L10 NiFe
functional: revPBE
magnetic moment per atom: 1.58 Bohr magnetons per atom
observed: Fe0.5Ni0.5 (alloy, Fm-3m): saturation moment per atom = 1.69 μB (experimental value quoted from Swartzendruber et al.)

Ca3AsCl3 (Pm-3m, no. 221)
functional: PBEsol
lattice parameter a: 5.692 Å
mass per unit volume: 2.715 g/cm3
average nearest-neighbor distance ⟨d_NN⟩: 2.846 Å
observed: a = 5.76 Å

WMoO4 (Cm, no. 8), at 4.5 GPa
functional: RPBE
calculated electronic band gap: 0.81 eV

cubic SrTiO3 (Pm-3m)
functional: CHGNet 0.3.0 (machine-learned potential)
average volume per atom: 12.3 Å^3/atom
observed: volume = 11.85 Å³/atom (diffraction)

BaPbZr2O6 (Pmm2)
functional: r2SCAN
electron effective mass m*: 0.71 m_0

Ga3PAs2 (P3m1, no. 156)
functional: PBE
aggregate shear-wave velocity V_S: 3.041 km s⁻¹
Debye temperature from elastic constants: 354.1 K

ideal β-cristobalite germanium(IV) oxide, -1% (110) biaxial strain
functional: PBEsol
calculated electronic band gap: 2.50 eV
observed: unstrained GeO2 (amorphous): optical gap = 5.63 eV

Pb2Cr2Te5 (P-3m1, no. 164)
functional: r2SCAN+rVV10
remark: doubtful: it includes the strain energy of another functional's geometry
formation energy per atom: -0.36 eV/atom